Computed values

1. InGaP2 [Pmn21]: PBE formation energy -0.30 eV/atom
2. Cs2HfF6 [P-3m1]: PBE volume 20.8 Å³/atom; vs expt.: volume = 19.65 Å³/atom (diffraction)
3. monoclinic Na3SbO4 [P2/c]: HSE06@PBE computed widest gap near the Fermi level 4.161 eV, computed gap between filled and empty levels 4.161 eV
4. Pd2Si [P-62m]: PET-OMAD-S (machine-learned potential) formation energy -0.77 eV/atom; vs expt.: formation enthalpy = -240 kJ/mol (298 K)